Simulation summary

In6IrO12 (indium iridium oxide) [R-3, rhombohedral] by DFT-r2SCAN -> density 7.66 g/cm³, energy above competing phases 22 meV/atom, cohesive energy 4.52 eV/atom
La2Y3Ru2 intermetallic [C2/c, monoclinic] by DFT-HSE06 -> volume 28 Å³/atom
CsCdP (cesium cadmium phosphide) [P4/nmm, tetragonal] by DFT-HSE06 -> calculated band gap 1.1 eV
FeIn11Mo12O48 (iron indium molybdenum oxide) [Cmmm, orthorhombic] by r²SCAN+U -> calculated band gap 1.5 eV
Ta2Pd3S8 [Pbam] by r²SCAN+rVV10 -> shear modulus 24 GPa, Young's modulus 59 GPa
Cd4Te3Se [Pmm2] by HSE06 with spin-orbit coupling -> spin splitting at the conduction edge in HSE06 0.000 meV, linear coefficient of the conduction edge's spin splitting in HSE06 0.03 eV Å, share of Rashba's pattern in the conduction edge's spins in HSE06 0.00 %, valley splitting of the valence edge in HSE06 0.000 meV, excess of the least direct gap over the band gap with spin-orbit coupling in HSE06 0.00 eV
AgBiO2 (silver bismuth oxide) [P2_1/m, monoclinic] by r²SCAN+D4 -> shear modulus 17 GPa, Young's modulus 46 GPa
mullite-type Al5O6(BO3) by DFT-r2SCAN -> net magnetic moment 0.0 μB/atom
Be2SeS [P-4m2, tetragonal] by r²SCAN+rVV10 -> formation energy -1.1 eV/atom
TlMo3S3 (thallium molybdenum sulfide) [P6_3/m, hexagonal] by DFT-r2SCAN -> volume 21 Å³/atom
Ba6Hf5S16 (barium hafnium sulfide) [I4/mmm, tetragonal], (001) slab by r²SCAN+rVV10 -> ionization energy 4.3 eV
Fe6CoAl intermetallic [P4/mmm, tetragonal] by DFT-r2SCAN -> largest atomic moment 2.81 μB, magnetisation 2.15 T, size of the spin polarisation at Fermi level 22 %, lead of parallel spins over the best other order 202 meV per magnetic atom
spinel NiRh2S4, (100) slab by RPBE -> adsorption energy of C by RPBE 3.31 eV
SrAs2O6 [P-31m, trigonal], neutral V_O center by DFT-r2SCAN -> change of the net moment by a vacancy 0.00 μB
Cu3VTeS3 [R3m, rhombohedral] by DFT-r2SCAN -> bulk modulus 45 GPa
NaAg3HfS4 (sodium silver hafnium sulfide) [P-43m, cubic] by DFT-r2SCAN -> bulk modulus 34 GPa
NbTc2As (niobium technetium arsenide) [Fm-3m, cubic] by DFT-r2SCAN -> net magnetic moment 0.0 μB/atom
In5Bi3 intermetallic [I4/mcm, tetragonal], (100) slab by RPBE -> surface energy 0.2 J/m2
Ge2SeS [Pmc2_1, orthorhombic], P_S center by the study of a defect (r²SCAN+rVV10, against HSE06's band edges) -> defect's formation energy in mid-gap, under the growth that favours it 0.56 eV
YCu2Sb2 (yttrium copper antimonide) [P4/nmm, tetragonal], (104) slab by DFT-r2SCAN (remark: perhaps lowered by a distortion) -> surface energy 0.3 J/m2
TaNi2Ru intermetallic [Cmcm, orthorhombic], (041) slab by DFT-r2SCAN -> surface energy 2.8 J/m2
Ag2MgGeO4 [Pc, monoclinic] by DFT-r2SCAN -> formation energy -1.5 eV/atom
Pb15Zr16RuO48 [P1] by DFT-r2SCAN (remark: the magnetic order is undecided) -> largest atomic moment 1.23 μB, magnetisation 0.02 T, lead of parallel spins over the best other order 0.0 meV per magnetic atom
Cs2RbYBr6 [Fm-3m] by an estimate of Ce³⁺'s light (r²SCAN+U ΔSCF and a learned potential's force constants, scaled to measurement) -> estimated energy of Ce³⁺'s 5d-4f emission 3.42 eV